We ran HSE06 on δ-Pd2Al3 (P = 3 GPa) and found that its calculated band gap is 0.00 eV.

We ran DSH on triclinic LaLu3S8 [#1] and found that its calculated band gap is 3.18 eV.

We ran HSE06 on tetragonal Cs2TaOF5 [#107] and found that its calculated band gap is 6.90 eV.

When trigonal AuAgCl6 [#149] (shear strain of +1.12% between the [0001] and [1-100] directions) is calculated with SCAN+rVV10, the calculated band gap is 0.29 eV.

When unstrained AgAlTe2 (chalcopyrite, I-42d) is measured, the band gap is 2.2 eV. When chalcopyrite silver aluminum ditelluride (-1.6% axial strain in the [110] direction) is calculated with HSE06, the calculated band gap is 2.08 eV.

In the lab, GeP (C2/m) shows a band gap of 0.9 eV. When GeP [P-3m1] is calculated with HSE06+D3(BJ), the calculated band gap is 0.00 eV.

When hexagonal Sc3CuRh2Ga3 [#189] is calculated with HSE06, the calculated band gap is 0.00 eV.

When MgCdRh2Ge [Cm] is calculated with N12, the calculated band gap is 0.00 eV.

We ran optB88-vdW on tetragonal AuCu2Zn [#123] and found that its calculated band gap is 0.00 eV.

When orthorhombic Sr2Mn2SnGe [#74] is calculated with PBEsol+DMFT (remark: not the ground state), the calculated band gap is 0.00 eV.

We ran PBEsol on tetragonal AgInGa4Te4Se4 [#111] and found that its calculated band gap is 0.32 eV.

We ran rVV10 on rhombohedral magnesium carbodiimide [#166] and found that its calculated band gap is 3.70 eV.